Simulation summary

Q: What does r²SCAN give for Na26InNb7O32 (P1)?
A: The volume is 12.2 Å³ per atom.

Q: What does r²SCAN give for V4Os (P42/mmc)?
A: The volume is 13.5 Å³ per atom.

Task: estimate the r²SCAN+rVV10 result for K3Al11O18 (C2).
Answer: volume 11.5 Å³ per atom

Q: What does HSE give for GeSi7 (P63mc)?
A: The volume is 20.4 Å³ per atom.

Q: What does r²SCAN+rVV10 give for InPO4 (I41/amd)?
A: The volume is 10.9 Å³ per atom.
Experimentally, InPO4 (Cmcm) has a volume of 11.75 Å³/atom (diffraction).

Q: What does r²SCAN+rVV10 give for LiRa2BiSe (P63/mmc)?
A: The volume is 37.0 Å³ per atom.

Task: estimate the r²SCAN+rVV10 result for Ga38As33 (P31m).
Answer: volume 22.4 Å³ per atom

Task: estimate the r²SCAN result for YNbN2 (P63/mmc).
Answer: volume 12.2 Å³ per atom

Task: estimate the r²SCAN result for Nb2VRe (P4/mmm) (without spin polarization).
Answer: volume 15.9 Å³ per atom

Q: What does r²SCAN+rVV10 give for SrAl2Te4 (P4/nbm)?
A: The volume is 33.1 Å³ per atom.

Q: What does r²SCAN give for Li24CuZn7P4 (P3m1)?
A: The volume is 13.8 Å³ per atom.

Q: What does r²SCAN+rVV10 give for Al2CrTe4 (P-3m1)?
A: The volume is 30.0 Å³ per atom.

Task: estimate the HSE result for MnGaO3 (P-1).
Answer: volume 11.0 Å³ per atom

Q: What does r²SCAN give for LiGdSiO4 (Pnma)?
A: The volume is 11.4 Å³ per atom.

Q: What does HSEsol give for KPaP2 (R-3m)?
A: The volume is 26.8 Å³ per atom.

Q: What does r²SCAN give for Sn3Ta7O20 (C2/c)?
A: The volume is 13.1 Å³ per atom.

Task: estimate the r²SCAN result for VWHg (P4/nmm).
Answer: volume 17.1 Å³ per atom

Task: estimate the HSE result for Sr3PbO4 (Fmm2).
Answer: volume 17.4 Å³ per atom

Task: estimate the HSE06+D3 result for Ga4GeSb2Te (I-42m).
Answer: volume 26.6 Å³ per atom

Task: estimate the r²SCAN+rVV10 result for Rb5In4I9 (P4/mmm).
Answer: volume 39.0 Å³ per atom

Task: estimate the r²SCAN result for ZrTiTaW2C5 (P3m1).
Answer: volume 10.9 Å³ per atom

Task: estimate the r²SCAN+rVV10 result for CsRb(SH)(SeH) (P2/c).
Answer: volume 24.9 Å³ per atom

Task: estimate the r²SCAN result for KNaBa4C12H7 (P3m1).
Answer: volume 14.9 Å³ per atom

Q: What does r²SCAN give for Ga2ZrO5 (Cmcm)?
A: The volume is 12.1 Å³ per atom.

Q: What does r²SCAN+rVV10 give for La3Ga2Se7 (P3)?
A: The volume is 26.2 Å³ per atom.

Task: estimate the r²SCAN+rVV10 result for TaS3 (P21/m) (without spin polarization).
Answer: volume 18.7 Å³ per atom
Measurements on TaS3 (C2/m) find a volume of 19.46 Å³/atom (293 K, diffraction).

Q: What does r²SCAN give for Li8Hf3TiN8 (Pm)?
A: The volume is 9.6 Å³ per atom.

Task: estimate the r²SCAN+D4 result for Hf2Te11 (C2/m).
Answer: volume 33.7 Å³ per atom

Q: What does r²SCAN give for K2NiF4-type Ca2GeO4?
A: The volume is 11.6 Å³ per atom.
In the lab, Ca2GeO4 (Pnma) shows a volume of 14.46 Å³/atom (295 K, diffraction).

Q: What does r²SCAN+rVV10 give for MgAl2Te4 (I-42m)?
A: The volume is 31.9 Å³ per atom.

Q: What does r²SCAN+rVV10 give for Li2Ti4Cu3 (I4/mmm)?
A: The volume is 15.2 Å³ per atom.

Task: estimate the r²SCAN result for Ti5Re3Ru (P3m1).
Answer: volume 15.1 Å³ per atom